First-principles data

ordered Ba₀.₅Sr₀.₅Hf₀.₅Zr₀.₅O₃ (P4mm), 1 + 1 superlattice
functional: PBEsol
computed VBM–CBM gap: 3.33 eV

WSiGe (P4/mmm), 1 + 1 superlattice
functional: PBEsol
ΘD (elastic): 533.1 K

TiTaMo (Imma)
functional: r2SCAN
density of states within about 0.4 eV of the Fermi energy: 0.732 states/eV per atom

ordered Mg₀.₂₅Cd₀.₂₅Zn₀.₅O (P4̄m2), 2 + 2 superlattice
functional: LDA
mean atomic volume: 12.4 Å3/atom

Bi2SeTe2, sheet
functional: vdW-DF-cx
ionization energy: 5.45 eV

ordered MgTe₀.₅Se₀.₅ (P4/mmm), 1 + 1 superlattice
functional: PBE
mean atomic volume: 23.9 Å3/atom

WSTe, isolated sheet, two layers, turned 180°, S over a hollow
functional: r2SCAN+rVV10
computed VBM–CBM gap: 0.20 eV

C (carbon), isolated sheet, two layers, parallel, C over a hollow
functional: rev-vdW-DF2
E_vac − EF: 4.46 eV

SnZnSe₂, isolated sheet, two layers, parallel, Se over Se
functional: PBE+D3(BJ)
binding energy per unit area between the two layers: 0.208 J/m²

Si₆GeCSn₄ (Pm), 1 + 1 superlattice
functional: MACE-MPA-0 (machine-learned potential)
remark: doubtful: it relaxed to a cell whose proportions differ from the given one's by over 8%
Hill shear modulus: 22.56 GPa
VRH-averaged elastic modulus E: 59.75 GPa
ν (Hill average): 0.324
longitudinal sound speed in the polycrystalline material: 4.389 km/s
isotropic aggregate VS: 2.237 km/s
ΘD (elastic): 264.9 K

In₂O₃ (indium(III) oxide) (P3̄m1)
functional: MACE-MPA-0 (machine-learned potential)
mean atomic volume: 13.0 Å3/atom
experimental value: In2O3 (R-3c): volume = 12.61 Å³/atom (diffraction)

A15 Mo3Ge (Pm-3n)
functional: LDA
cell length a: 4.884 Å
ρ: 10.27 g/cm3
average distance from each atom to its closest neighbor: 2.514 Å
average distance from Ge to its 12 nearest neighbors: 2.730 Å
experimental value: a = 4.933 Å (polycrystal), density = 9.7 g/cm³ (cubic)

ordered Cd₀.₂₅Hg₀.₂₅Zn₀.₅S₀.₅Se₀.₅ (P3m1), 2 + 2 superlattice
functional: r2SCAN
enthalpy of formation: -0.68 eV/atom

TiVGe₂Si₂ (F222), 1 + 1 superlattice
functional: PBE
ρ: 5.758 g/cm3
average distance from each atom to its closest neighbor: 2.557 Å
cell length a: 4.824 Å
lattice constant b: 8.338 Å
c-axis length: 8.610 Å
average distance from Ti to its 10 nearest neighbors: 2.697 Å

Bi₂Se₃ (bismuth(III) selenide), isolated sheet, two layers, parallel, Se over Se
functional: PBE+D4
computed VBM–CBM gap: 0.68 eV

Ti₄GaSn (P3̄m1), 2 + 2 superlattice
functional: PBEsol
density of states within about 0.4 eV of the Fermi energy: 0.954 states/eV per atom